Calculated properties

* Cu2ZnPbS2Se2 in Fmm2: optB88-vdW atomic volume 23.4 Å^3/atom
* In3Al4P7 in R3m, uniaxial [1-100] strain of +3.6%: DFT (r2SCAN) ΔE vs. the undeformed cell 10.25 meV atom⁻¹, uniaxial tensile stress (negative in compression) 4.057 GPa
* LaPdGe2Si in I4mm, (100) plane strained biaxially by +2%, remaining dimensions unchanged: MACE-MPA-0 (machine-learned potential) lowest zone-center optical phonon frequency (negative if imaginary) 80.43 1/cm
* MgNbVO2F8 in Cm: HSE06+D3(BJ) (remark: without LO-TO splitting) highest Γ-point phonon frequency 1178 1/cm
* cristobalite-type BPO4 in I-4: DFT (LDA) atomic volume 10.2 Å^3/atom [measured: volume = 10.38 Å³/atom (diffraction)]
* RhPt in P4/nmm: DFT-PBEsol atomic volume 14.3 Å^3/atom
* Ge2Si3C2 in R3m, under 6 GPa pressure: MACE-MPA-0 (machine-learned potential) (remark: without LO-TO splitting) highest Γ-point phonon frequency 714 1/cm
* NaGaSe2 in I-42d: hybrid DFT (HSE06) calculated Eg 2.85 eV
* SnSi5 in P2/m: PET-OMAD-S (machine-learned potential) Debye characteristic temperature from elastic data 420.4 K
* Sr6AsN in C2/m, uniaxial [100] strain of -3%: hybrid DFT (HSE06) (remark: without LO-TO splitting) highest Γ-point phonon frequency 280 1/cm
* Ba2IrO4 in I4/mmm, biaxial ε∥ = -1%, (110) plane: hybrid DFT (HSE06) atomic volume 14.9 Å^3/atom
* MoCoRh5In in Pmmm: DFT-PBEsol bulk modulus B0 247 GPa